Computed values

We ran HLE16 on As1 Rb1 Se3 (Immm) (remark: doubtful) and found that its mean electronic relative permittivity is 4.125 and its long-wavelength refractive index (mean over directions) is 2.031.

We ran r2SCAN+D3(BJ)-ATM on Ba1 O3 Sn1 (Pnma) and found that its mean electronic relative permittivity is 3.432 and its long-wavelength refractive index (mean over directions) is 1.853. As measured, Ba1 O3 Sn1 (cubic perovskite, Pm-3m) has an electronic permittivity of 4.3 (single crystal, 300 K, spectroscopic ellipsometry) and a refractive index of 2.09 (single crystal, at 600 nm).

When Br2 Cl1 In1 Tl1 (P1) is calculated with DFT-r2SCAN, the mean electronic relative permittivity is 4.332 and the long-wavelength refractive index (mean over directions) is 2.081.

When Ag1 S4 Sn2 Y1 (P2/m) (ε_[001] = -1%, uniaxial) is calculated with DFT-PBEsol (remark: doubtful), the mean electronic relative permittivity is 13.55 and the long-wavelength refractive index (mean over directions) is 3.682.